Computed values

Calculations on rutile HfO2 (space group P42/mnm) (initial structure: Imma) with r2SCAN meta-GGA yield a volume per atom of 12.4 Å3/atom. When HfO2 (P21/c) is measured, the volume is 11.53 Å³/atom (diffraction).

With PBE+SOC, we obtain for a sheet of MoSe2 (cell parameters taken from MoS2) an EA of 3.77 eV.

Calculations on a sheet of TaMoSe3Te with r2SCAN meta-GGA yield a mean nearest-neighbour distance of 2.586 Å, a thickness excluding van der Waals radii of 3.523 Å, a lattice constant a of 3.465 Å, a length of lattice vector b of 6.008 Å and an average distance from the Ta site to its 6 nearest neighbors of 2.619 Å.

Calculations on NaScMn2O6 (space group I-42m) with DFT (PBE) (remark: not the ground state) yield a mass density of 4.549 g/cc, a mean nearest-neighbour distance of 1.975 Å, a lattice constant a of 5.137 Å, a c-axis length of 7.574 Å and an average distance from the Mn site to its 6 nearest neighbors of 1.897 Å.

Calculations on Rb2SrCaBr6 (space group P21/c) (cell parameters taken from Rb2SrPbBr6) with DFT (PBE) yield a mean nearest-neighbour distance of 3.102 Å and an average distance from the Ca site to its 6 nearest neighbors of 2.975 Å.

Calculations on MnFeNi2 (space group Pmmm) (under biaxial strain of +1% in the (100) plane) with DFT (PBEsol) yield a density of states N(E) averaged over approximately E_F ± 0.2 eV of 0.884 states/eV per atom, a DOS spin polarization near E_F of -46.40 % and a max. atomic spin moment m_s of 3.282 Bohr magnetons.

Calculations on HfTaCN (space group P4/mmm) with DFT (PBEsol) yield a mass density of 14.33 g/cc, a mean nearest-neighbour distance of 2.229 Å, a lattice constant a of 3.153 Å, a c-axis length of 4.492 Å and an average distance from the Ta site to its 6 nearest neighbors of 2.235 Å.

With DFT (PBE), we obtain for Ba2HfO4 (space group I4/mmm) (at 4 GPa) (remark: doubtful) a shortest Ba nearest-neighbour distance of 2.634 Å.

Calculations on In2AlN2As (space group P3m1) with DFT (PBEsol) yield a density of states N(E) averaged over approximately E_F ± 0.2 eV of 0.256 states/eV per atom.

Calculations on In2Ga3NAs4 (space group R3m) with SevenNet-l3i5+D3(BJ) (machine-learned potential) (remark: without LO-TO splitting) yield a top zone-centre optical mode of 457 1/cm.

With r2SCAN meta-GGA, we obtain for hcp Sc (at 4.5 GPa) a volume per atom of 23.2 Å3/atom. When Sc (P63/mmc) at ambient pressure is measured, the volume is 25.00 Å³/atom (diffraction).

With PET-OMat-S (machine-learned potential), we obtain for Na2MgSn (space group P63/mmc) (under biaxial strain of +1.5% in the (0001) plane) a volume per atom of 28.8 Å3/atom. As measured, unstrained Na2MgSn (P63/mmc) has a volume of 27.85 Å³/atom (293 K, diffraction).

With HSE06 hybrid DFT, we obtain for Cs2S3 (space group Cmc21) (under biaxial strain of -2% in the (010) plane) a calculated bandgap of 2.43 eV.

Calculations on CuAl2-type Zr2Ni (uniaxial [100] strain of -4.5%) with EAM (force field) yield a volume per atom of 17.7 Å3/atom. Measurements on unstrained Zr2Ni (I4/mcm) find a volume of 18.32 Å³/atom (diffraction).

With DFT (PBEsol), we obtain for Al5In3P2As2Sb4 (space group Cm) a volume per atom of 27.0 Å3/atom.

With WC, we obtain for TaZrSi2 (space group R-3m) (under biaxial strain of +2% in the (0001) plane) a lowest optical-branch frequency at the BZ center (negative for an imaginary mode) of 147.8 1/cm.

With DFT (PBE), we obtain for CsCu4S3 (space group P4/mmm) a density of states N(E) averaged over approximately E_F ± 0.2 eV of 0.525 states/eV per atom.

With MACE-MPA-0+D3(BJ) (machine-learned potential), we obtain for ZrSe2 (space group P-3m1) (remark: without LO-TO splitting) a top zone-centre optical mode of 228 1/cm.

Calculations on Mn2SiO4 (space group I-42m) with DFT-LDA (remark: not the ground state) yield a formation energy per atom of -2.00 eV atom⁻¹. In the lab, Mn2SiO4 (Pnma) shows a formation enthalpy of -1730.5 kJ/mol (298 K).

With r2SCAN meta-GGA, we obtain for OsPt2Ni (space group P4/mmm) a density of states N(E) averaged over approximately E_F ± 0.2 eV of 1.224 states/eV per atom.

With PET-OMat-S (machine-learned potential), we obtain for HgPbSTe (space group R3m) (at 2 GPa) a volume per atom of 33.5 Å3/atom.

Calculations on Hf3ZrO8 (space group P-42m) (-2.25% biaxial strain in the (001) plane) with DFT (PBE) yield an E_strain of 20.38 meV per atom and a half-trace of the in-plane stress tensor (compression negative) of -13.06 GPa.

With TPSS, we obtain for alpha-BiFeO3 (under biaxial strain of +1.5% in the (0001) plane) a calculated direct gap E_g,dir of 1.150 eV.

Calculations on MoSeTe (space group Pm) with PET-MAD-S 1.6 (machine-learned potential) (remark: doubtful: it includes the strain energy of another functional's geometry) yield a formation energy per atom of -0.43 eV atom⁻¹.

With PET-MAD-S 1.6+D3(BJ) (machine-learned potential), we obtain for AlP (space group R-3m) a bulk modulus of 83 GPa. In the lab, AlP (F-43m) shows a bulk modulus of 95 GPa.

With PET-OMat-S (machine-learned potential), we obtain for MnCo4Ni3 (space group P-4m2) (under biaxial strain of +1.5% in the (100) plane) a volume per atom of 11.2 Å3/atom.

Calculations on zinc-blende ZnS (space group F-43m) (under biaxial strain of -1% in the (001) plane) with DFT (PBEsol) yield a lowest optical-branch frequency at the BZ center (negative for an imaginary mode) of 283.2 1/cm, an average high-frequency dielectric constant of 6.063, an isotropically averaged refractive index n(λ → ∞) of 2.462 and a Δn (n_e − n_o) of 0.018. In experiments on unstrained ZnS (wurtzite, P63mc), the size of the birefringence is 0.004 (single crystal, at 1400 nm). In experiments on unstrained ZnS (zincblende, F-43m), the electronic permittivity is 5.105 (polycrystal, CVD multispectral grade, high-frequency limit) and the refractive index is 2.3.

Calculations on OsFeNi6 (space group C2/m) (under biaxial strain of +3% in the (001) plane) with DFT (PBE) yield a volume per atom of 11.8 Å3/atom.

With HSE06@PBE, we obtain for HgPNI2 (space group Amm2) (at 2 GPa) a calculated direct gap E_g,dir of 1.820 eV.

Calculations on Heusler Ni2MnSb with DFT (PBEsol) yield a volume per atom of 13.3 Å3/atom. Experimentally, it has a volume of 13.50 Å³/atom (diffraction).

With optB86b-vdW, we obtain for AuCu5Sn6 (space group P-3m1) (-1.5% uniaxial strain along [0001]) a density of states N(E) averaged over approximately E_F ± 0.4 eV of 0.330 states/eV per atom.

Calculations on Zn2PBr (space group R3m) with PBE+D3(BJ) (remark: without LO-TO splitting) yield a top zone-centre optical mode of 353 1/cm.